{"formula": "chalcopyrite CuBS2", "case": "+2% equibiaxial strain in (110)", "measured": "unstrained CuBS2 (I-42d): band gap = 3.61 eV (powder, UV-Vis diffuse reflectance)", "xc": "DFT-PBEsol", "calculated band gap [eV]": 1.70}
{"formula": "Sn3Pb3Si2", "sg": "P3m1", "case": "+1% biaxial strain in the (0001) plane, other dimensions held", "xc": "DFT-PBEsol", "remark": "without LO-TO splitting", "top zone-centre optical mode [cm^-1]": 393}
{"formula": "Fr2K6Te3Se", "sg": "Fmm2", "case": "on the lattice of Fr2Rb6Te3Se", "xc": "DFT-HSE06", "calculated smallest valence-to-conduction band gap at the same k-point [eV]": 2.348}
{"formula": "trigonal sodium lithium mercury fluoride NaLiHgF6", "sg": "P312, #149", "xc": "DFT-PBEsol", "electronic density of states near the Fermi level (within about 0.2 eV) [states/eV per atom]": 1.124}
{"formula": "Hf2TiSnS4Se4", "sg": "C2/m", "xc": "HSE06+D3(BJ)", "calculated band gap [eV]": 0.00}
{"formula": "tetragonal AgCuCdSiSe4", "sg": "I-4, #82", "case": "uniaxially strained by +2.4% along [110]", "xc": "DFT-r2SCAN", "lowest optical phonon frequency at Γ (imaginary shown as negative) [cm^-1]": 33.58}
{"formula": "HfPt2Se5Te", "sg": "Cm", "xc": "r2SCAN+D3(BJ)", "theoretical density [g/cm3]": 8.323, "⟨dNN⟩ [Å]": 2.542, "unit-cell edge length a [Å]": 6.372, "length of lattice vector b [Å]": 11.07, "c-axis lattice parameter [Å]": 6.491, "conventional unit cell angle β [°]": 108.0}
{"formula": "monoclinic sodium stannate", "sg": "C2/c, #15", "xc": "DFT-r2SCAN", "lowest optical phonon frequency at Γ (imaginary shown as negative) [cm^-1]": 112.9, "ε∞ (isotropic average)": 2.893, "static refractive index n(0) averaged over directions": 1.701}
{"formula": "cubic NiAl7 intermetallic", "sg": "Fm-3m, #225", "xc": "EAM (force field)", "atomic volume [Å3/atom]": 15.9}
{"formula": "monoclinic lanthanum gallium tin germanide La4Ga2Sn3Ge3", "sg": "C2, #5", "xc": "HISS", "atomic volume [Å3/atom]": 26.0}
{"formula": "trigonal TaV2Pd9 intermetallic", "sg": "P-3m1, #164", "xc": "DFT-PBEsol", "compression modulus [GPa]": 215}
{"formula": "rhombohedral InGa5BAs7", "sg": "R3m, #160", "case": "uniaxially strained by -1.5% along [0001]", "xc": "r2SCAN+rVV10", "strain energy per atom [meV/atom]": 2.465, "longitudinal stress in uniaxial tension (+) or compression (−) [GPa]": -2.360}